DFT results

HSE06 hybrid DFT run on Ru6Cu2IrCo6 (Cm, no. 8), uniaxial strain ∥ [001]: -0.8% (remark: not the ground state) finished: calculated E_gap = 0.00 eV
r2SCAN+SOC run on ScPS2 (C2/c, no. 15) finished: electronic density of states near the Fermi level (within about 0.2 eV) = 0.396 states/eV per atom
DFT (PBEsol) run on MoWB (P4/mbm) finished: elastic stiffness constant C33 = 506.4 GPa, elastic stiffness constant C44 = 159.8 GPa, isotropic Poisson ratio (VRH) = 0.289, longitudinal acoustic velocity (polycrystalline average) = 6.388 km/s, S-wave velocity of the polycrystalline material = 3.483 km/s, Debye temperature from elastic constants = 504.6 K
DFT-LDA run on Zr4Ag3Pt5Sn4 (P-43m, no. 215) (remark: doubtful: it includes the strain energy of another functional's geometry) finished: E_f = -0.56 eV per atom
HSE06 hybrid DFT run on TlCrO2Cl2 (Pmm2, no. 25), collinear AFM, moments changing sign from one (100) plane to the next finished: calculated E_gap = 2.78 eV
HSE06 hybrid DFT run on CsPo (Pbam, no. 55), (001) plane strained biaxially by +3% finished: maximum distance from Po to its first-shell neighbors = 2.981 angstrom, (001) out-of-plane strain = -1.126 %
HSE06 hybrid DFT run on KTP-type RbTiPO5 finished: calculated lowest direct bandgap = 4.824 eV; vs observed: optical gap 3.35 eV (along b, polarized transmission)
HSE06 hybrid DFT run on PbSiO3 (Pm-3m) finished: theoretical density = 9.277 g cm⁻³, avg. NN distance rNN = 2.004 angstrom, a = 3.701 angstrom, mean distance d_avg of the 12 nearest atoms from the Pb site = 2.617 angstrom; vs observed: PbSiO3 (monoclinic, P2/c): density 6.49 g/cm³ (293 K)
DFT (PBEsol) run on WCo3 (Pm-3n, no. 223), FM finished: E_f = 0.10 eV per atom
DFT (PBEsol) run on Na2TlFeO4 (P2/m, no. 10) finished: cell volume per atom = 12.1 Å³/atom
WC run on Sr2RhPt3Si4 (P-4m2) finished: cell volume per atom = 17.9 Å³/atom
PET-OMat-S (machine-learned potential) run on Pt5PbP (P4/mmm), +2.4% biaxial strain in the (110) plane finished: E_strain = 16.89 meV per atom, average in-plane stress (tensile positive) = 6.527 GPa
PET-OMat-S (machine-learned potential) run on Pt5AuP (P4/mmm) (remark: without LO-TO splitting) finished: highest optical phonon frequency at Γ = 310 1/cm
DFT (PBEsol) run on LiGeBiSe3 (P3m1) (remark: without LO-TO splitting) finished: highest optical phonon frequency at Γ = 248 1/cm
r2SCAN meta-GGA run on TiZnPb2 (P4/mmm, no. 123) (remark: doubtful) finished: mean Fermi velocity ⟨vF⟩ = 5.392 10⁵ m/s
MACE-MPA-0 (machine-learned potential) run on MgCd3Se4 (P21/m) finished: cell volume per atom = 23.0 Å³/atom
HSE12s run on RuPt4NiAl4 (Amm2) finished: electronic density of states near the Fermi level (within about 0.2 eV) = 0.276 states/eV per atom, spin polarization near the Fermi level = -8.62 %, largest atomic spin magnetic moment = 1.131 μ_B
HSE06 hybrid DFT run on Ba4Sn2Sb5 (P2/m, no. 10) finished: electronic density of states near the Fermi level (within about 0.4 eV) = 0.335 states/eV per atom
MACE-MPA-0 (machine-learned potential) run on Zr2Fe2In (P4/mbm, no. 127) (remark: without LO-TO splitting) finished: highest optical phonon frequency at Γ = 236 1/cm
RPA@r2SCAN run on Nb3CrAl2C2 (P3m1, no. 156) (remark: doubtful: it includes the strain energy of another functional's geometry) finished: E_f = -0.47 eV per atom
PET-OMAD-S+D3(BJ) (machine-learned potential) run on MgHfN2 (P3m1) finished: cell volume per atom = 12.0 Å³/atom
DFT (PBEsol) run on Pd8Mn (I4/mmm, no. 139), collinear AFM, moments changing sign from one (101) plane to the next (remark: doubtful: the k-mesh, or the interpolation on it, may be too coarse) finished: E − EFM (FM-initialized reference) = -43.63 meV per Mn atom
HSE06 hybrid DFT run on Ag3TlZrS4 (P-43m, no. 215), (001) plane strained biaxially by -1% finished: calculated lowest direct bandgap = 3.453 eV, hole effective mass (harmonic mean over directions) = 0.800 m0, E_strain = 1.163 meV per atom, average in-plane stress (tensile positive) = -0.624 GPa
r2SCAN meta-GGA run on LaAuCu2 (Cmcm, no. 63) finished: cell volume per atom = 19.3 Å³/atom